DFT results

| Formula | Space group | Functional | Result | measured |
|---|---|---|---|---|
| TaNiSr2O6 | R-3, No. 148 | r²SCAN | density 7.05 g/cm3; energy above the lowest-energy combination of other phases 24 meV/atom; cohesive energy 6.08 eV/atom | - |
| AgBiS2 | I41/amd | r²SCAN | formation energy from the elements -0.28 eV/atom | AgBiS2 (phase not stated): formation enthalpy -118.6 kJ/mol, or -0.3073 eV/atom (298 K, EMF) |
| Mn3Sr2Sb2O2 | I4/mmm, No. 139 | r²SCAN | maximum atomic magnetic moment μ_max 4.02 μ_B; saturation magnetisation μ_0M_s 0.00 T; magnitude of the spin polarization at the Fermi level 0.0 %; energetic preference for ferromagnetism over the lowest-lying alternative ordering -240.3 meV per magnetic atom | ordered moment 4.2 μB (for Mn, neutron powder diffraction) |
| Rb2Mn3Te4 | C222 | HSE | calculated minimum direct band gap 2.69 eV | - |